| compound | space group | system | method | remark | result | expt. |
|---|---|---|---|---|---|---|
| RuMnO₄ (ruthenium manganese oxide) | Pmmm, No. 47 | -2% biaxial strain in the (001) plane | SevenNet-l3i5 (machine-learned potential) | - | atomic volume 10 Å³/atom | - |
| In₃TeSeS | Cm, No. 8 | - | TPSS | - | calculated electronic band gap 0.7 eV | - |
| MoSi3C4 | P3m1 | +3% shear strain between [11-20] and [1-100] | DFT-PBEsol | - | DOS within ~0.2 eV of E_F 0.271 states/eV per atom; strain-induced change in total energy 3.576 meV atom⁻¹; shear stress 3.711 GPa | - |
| SiC₇ | P-43m, No. 215 | - | DFT-PBEsol | - | crystallographic density D_x 3.412 g/cm^3; mean distance to the closest neighbouring atom 1.626 angstrom; a 3.793 angstrom; average C-site bond length (4 nearest neighbors) 1.629 angstrom | - |
| cubic perovskite Rh₃YB | - | +3% biaxial strain in the (110) plane | DFT-PBEsol | - | calculated electronic band gap 0.0 eV | unstrained Rh3YB (Pm-3m): band gap = 0 eV (a metal, no gap) |
| SiC | P6₃/mmc, No. 194 | - | DFT-r2SCAN | - | DOS within ~0.2 eV of E_F 0.087 states/eV per atom | - |
| SnZnSe₂ (tin zinc selenide) | R-3m, No. 166 | - | PET-MAD-S 1.6 (machine-learned potential) | - | atomic volume 23 Å³/atom | - |
| CdZnHg₂Te₄ (cadmium zinc mercury telluride) | P-42m, No. 111 | +3% uniaxial strain along [001] | DFT-PBEsol | - | a 6.329 angstrom; unit-cell edge length c 6.593 angstrom; crystallographic density D_x 6.849 g/cm^3; mean distance to the closest neighbouring atom 2.720 angstrom; minimum first-shell coordination distance d_min of Cd 2.812 angstrom; d_max from Cd to its first coordination shell 2.812 angstrom | - |
| BiInSb4Te9 | - | sheet, -0.8% biaxial strain in its plane | HSE06@PBE | - | calculated minimum direct band gap 1.090 eV | - |
| Ag-Cu-Sn compound Ag₅CuSn₂ | Pmm2, No. 25 | - | PET-OMAD-S (machine-learned potential) | - | atomic volume 17 Å³/atom | - |
| MnFeTe₂ (manganese iron telluride) | - | 2D slab | DFT-PBE | - | vacuum work function 4.3 eV | - |
| Cd₂SbCl | P3m1, No. 156 | - | DFT-PBE | without LO-TO splitting | highest-frequency Γ mode without LO–TO splitting 187 cm^-1 | - |
| GeSi2N4 | Pm | -2% biaxial strain in the (100) plane | RPBE | - | calculated minimum direct band gap 4.010 eV | - |
| HfNbTi₂O₈ (hafnium niobium titanium oxide) | Pmmm, No. 47 | - | DFT-r2SCAN | - | atomic volume 11 Å³/atom | - |
| Ba₈As₄OH₂ | I4/mmm, No. 139 | +1% uniaxial strain along [001] | DFT-PBEsol | - | calculated minimum direct band gap 0.575 eV | - |
| ordered Si₀.₅Ge₀.₂₅Sn₀.₂₅ | R3m, No. 160 | +0.8% uniaxial strain along [1-100] | DFT-r2SCAN | doubtful: differences from other cells or methods may come from unequal k-meshes, smearings or other settings | lowest zone-center optical phonon frequency (negative if imaginary) 65.10 cm^-1 | - |